DFT results

crystal & space group & system & method & calculated band gap [eV] & lab value \\
\hline
Mo1 S8 Ti1 W2 & P3m1 & +1.6% biaxial strain in the (0001) plane, other dimensions held & DFT-HSE06 & 0.00 & - \\
InGa3S4 & R3m & at 2 GPa & r²SCAN+D4 & 1.61 & - \\
ordered K$_3$Zn$_{0.5}$Cd$_{0.5}$H$_5$ & I$\bar{4}$2m & -2% biaxial strain in the (001) plane & vdW-DF-C09 & 3.56 & - \\
Mg2 Pb5 S5 Se2 & Cm & -3% uniaxial strain along [010] & GW (G0W0@PBEsol) & 0.61 & - \\
TiSn2S3Se3 & R3 & +2% uniaxial strain along [11-20] & PBEsol0 & 1.37 & - \\
bismuth(III) selenide (Bi$_2$Se$_3$) & Pccn & - & DFT-HSE06 & 1.73 & Bi2Se3 (layered, ambient-pressure phase, R-3m): band gap = 0.16 eV (optical) \\
MoZn12 & Im-3 & - & DFT-PBEsol & 0.00 & - \\
LiRuSe3 & R-3 & - & HSE03 & 0.00 & - \\